First-principles data

| Crystal | Symmetry | Case | measured | Functional | Remark | Result |
|---|---|---|---|---|---|---|
| chromium sulfide bromide | Pmmn | AFM stacking of FM (110) layers | CrSBr (Pmmn): density = 4.099 g/cm³ (single crystal, 294 K, X-ray density, single-crystal X-ray diffraction) | rev-vdW-DF2 | - | density 4.194 g/cm³; mean distance to the nearest neighbour 2.423 Å |
| dicopper tin trisulfide | Cm | uniaxial [100] strain of +1% | unstrained Cu2SnS3 (Cc): volume = 20.06 Å³/atom (293 K, diffraction) | SevenNet-l3i5 (machine-learned potential) | - | volume 20.7 Å³/atom |
| Hf1 Mo1 S4 | P2/m | - | - | PBE+D3(BJ) | - | energy of formation -1.13 eV/atom |
| zirconium tetrabromide | P2/c | same cell size and shape as ZrCl$_{4}$ | - | GLLB-SC | - | calculated band gap 3.94 eV |
| Cl1 P1 Zn2 | P3m1 | - | - | PBE+D3(BJ) | without LO-TO splitting | top optical phonon 355 cm-1 |
| strontium magnesium niobate | P$\bar{3}$m1 | - | - | GGA-PBE | - | calculated smallest direct gap 3.016 eV |
| As2 Ga1 In2 N1 | P3m1 | 6 GPa | - | r²SCAN | - | density of states within about 0.2 eV of the Fermi level 0.156 states/eV per atom |
| ordered In$_{0.5}$Al$_{0.5}$Sb | Amm2 | strained +1.5% in shear between [100] and [010] | - | r²SCAN | - | density of states within about 0.2 eV of the Fermi level 0.420 states/eV per atom; shear stress 0.447 GPa |